Simulation summary

When C1 S2 in P42/mnm (at 1.5 GPa) is calculated with rVV10, the volume is 22.7 Å³/atom.
When Pb1 Rh6 Sn1 in C2/m (Cmmm-ordered) is calculated with PBEsol, the volume is 15.2 Å³/atom.
When Ge1 Mg1 O4 Zn2 in I-42m is calculated with r2SCAN, the volume is 12.8 Å³/atom.
When Br1 Cl1 Fr5 I3 in P-1 (P1 ordering, 42% unlike pairs) is calculated with r2SCAN, the volume is 56.4 Å³/atom.
We ran PBEsol on B8 Mn1 V5 in C2 (-1.5% (100) biaxial strain) and found that its volume is 8.0 Å³/atom.
When As2 Hf1 Mn2 in I4/mmm (+0.5% (110) biaxial strain) is calculated with PBEsol, the volume is 14.6 Å³/atom.
When Au1 Mn5 Pt4 in P4/mmm ((110)-layered antiferromagnetic order) is calculated with r2SCAN, the volume is 15.1 Å³/atom.
We ran optB88-vdW on PdNiSi2 in P21/m (at 6 GPa) and found that its volume is 13.4 Å³/atom.
When SrLu2HfO6 in R-3 (+1% biaxial strain in the (0001) plane) is calculated with PET-OMat-S (machine-learned potential), the volume is 15.3 Å³/atom.
We ran r2SCAN on Ni6PtGe4 in P3m1 and found that its volume is 13.1 Å³/atom.
When Cu1 P1 Se1 Te1 in R3m is calculated with PET-MAD-S 1.6 (machine-learned potential), the volume is 24.3 Å³/atom.
When Fe1 Pd3 in P4/mmm is calculated with PBEsol, the volume is 14.0 Å³/atom.
When CaMgIn2Al in I-4m2 is calculated with optPBE-vdW, the volume is 25.6 Å³/atom.
When Fe1 Na1 S2 in I-42d is calculated with HSE06, the volume is 23.4 Å³/atom. In the lab, Fe1 Na1 S2 (I222) shows a volume of 22.84 Å³/atom (diffraction).
When Br2 I2 Sn1 in C2/c (at 0.5 GPa) is calculated with PET-OMAD-S+D3(BJ) (machine-learned potential), the volume is 34.1 Å³/atom.
We ran r2SCAN+D3(BJ) on F2 Xe1 in I4/mmm (-1.5% uniaxial strain parallel to [001]) and found that its volume is 20.8 Å³/atom.
When Ca1 O3 Pd1 in P63/mmc (at 8 GPa) is calculated with r2SCAN, the volume is 11.8 Å³/atom.
We ran CHGNet 0.3.0+D3(BJ) (machine-learned potential) on dimorphite (As4S3) (at 1 GPa) (remark: doubtful: it relaxed to a cell whose proportions differ from the given one's by over 8%) and found that its volume is 20.5 Å³/atom. When As4S3 (Pnma) at ambient pressure is measured, the volume is 26.08 Å³/atom (diffraction).
When Se4 Te2 V3 in Cm (-1% uniaxial strain parallel to [010]) is calculated with r2SCAN+D3(BJ), the volume is 21.2 Å³/atom.
We ran HSE06 on Cd1 Mg1 Te6 Zn4 in Cm and found that its volume is 30.8 Å³/atom.
We ran r2SCAN+D3(BJ) on C6H3F5O3Se in P-1 (at 0.5 GPa) and found that its volume is 10.9 Å³/atom.
When Ni2PdIn2 in P3m1 is calculated with r2SCAN-L, the volume is 16.7 Å³/atom.
We ran PBEsol on Br1 Cs1 F2 in R-3m and found that its volume is 30.8 Å³/atom.
We ran HSE03 on Al1 B1 Ga1 Sb3 in Cm and found that its volume is 25.1 Å³/atom.